DFT results

compound; space group; theory; remark; formation energy [eV per atom]; measured
Sn₃AuN; Pm3̄m; optB86b-vdW; -; 0.38; -
Pd₈Al; I4/mmm; r²SCAN; -; -0.32; -
nickel carbodiimide; Cmcm; r²SCAN; -; 0.02; -
TiMoS₂Te₂; P3m1; r2SCAN+D3(BJ)-ATM; -; -0.84; -
tin disulfide; Pna2₁; GGA-PBEsol; -; -0.31; SnS2 (P-3m1): formation enthalpy -167 kJ/mol (298 K)
germanium diiodide; R3̄m; DFT-LDA; -; -0.69; GeI2 (P-3m1): formation enthalpy -77.83 kJ/mol, or -0.2689 eV/atom (powder, 298 K, solution calorimetry)
MgScZnNi; F4̄3m; SOGGA; -; -0.27; -
LuScCu₂O₂Se₂; P4mm; rSCAN; doubtful: it includes the strain energy of another functional's geometry; -2.07; -
PbCdSnS₃; P3m1; GGA-PBEsol; -; -0.52; -
GaAl₃Sb₃As; Pmm2; optB88-vdW; -; -0.31; -
Hf₃Au₂; I4/mmm; mBEEF; -; -0.46; -
V₂Pb; I4/mmm; RPA@r2SCAN; -; 0.15; -